First-principles data

HSE06@PBE gives monoclinic ordered H3In0.5Ga0.5NF3 in Cm, #8 a calculated VBM–CBM gap of 6.78 eV.
GAM predicts that H2InCl5 in P1 has a calculated VBM–CBM gap of 3.75 eV.
M08-SO predicts that Rb2CsRhF6 in Fm-3m has a calculated VBM–CBM gap of 7.93 eV.
mTASK predicts that monoclinic GaAl6NAs6 in Cm, #8 has a calculated VBM–CBM gap of 1.59 eV.
HSE gives trigonal Pd3Ag6Sn2Bi in P3m1, #156 a calculated VBM–CBM gap of 0.00 eV.
HSE gives MAX-phase V2GaC (-1% (0001) biaxial strain) a calculated VBM–CBM gap of 0.00 eV.
WC predicts that cotunnite-type CdF2 has a calculated VBM–CBM gap of 2.76 eV. As measured, CdF2 (Fm-3m) has a band gap of 8.0 eV (approximate).
HSE predicts that tetragonal Sc2PtCu2 in I4/mmm, #139 (-0.8% [110] uniaxial strain) has a calculated VBM–CBM gap of 0.00 eV.
DFT-LDA predicts that Pb2SSe in P4/mmm has a calculated VBM–CBM gap of 0.00 eV. In experiments on PbS0.5Se0.5 (alloy, Fm-3m), the band gap is 0.33 eV (300 K).
WC gives monoclinic SrZrBiSbO8 in Cm, #8 a calculated VBM–CBM gap of 0.30 eV.
HSE06+D3 predicts that C10H10O2S2 in C2/c (-1.5% biaxial strain in the (010) plane) has a calculated VBM–CBM gap of 4.71 eV.
HISS predicts that trigonal CaPdPO6 in P312, #149 (-1.2% (0001) biaxial strain) has a calculated VBM–CBM gap of 0.00 eV.